Within DFT-PBEsol, tetragonal Al3Pt4Zn in I4/mmm is found to have a formation energy of -0.86 eV per atom. Within optPBE-vdW, tetragonal SrO (strontia) in P4_2/mnm is found to have a formation energy of -2.83 eV per atom. When SrO (Fm-3m) is measured, the formation enthalpy is -3.068 eV/atom (298 K, Kubaschewski thermochemical tables). Within rMS-RPBEl, rhombohedral BaSnO3 (barium tin oxide) in R-3 (remark: doubtful: it includes the strain energy of another functional's geometry) is found to have a formation energy of -2.01 eV per atom. monoclinic Co2Fe8Si in C2/m was studied in DFT-PBEsol, where its formation energy equals -0.11 eV per atom. triclinic AlGaLi2Se3Te in P1 was studied in DFT-r2SCAN, where its formation energy equals -1.07 eV per atom. hexagonal CrHf6Sn2 in P-62m was studied in PET-OMat-S (machine-learned potential), where its formation energy equals -0.24 eV per atom. Mn2Fe2PdNi3 in P4/mmm was studied in DFT-r2SCAN, where its formation energy equals -0.17 eV per atom. Within MACE-MPA-0 (machine-learned potential), hexagonal Ba3PSb2 in P-62m is found to have a formation energy of -0.99 eV per atom.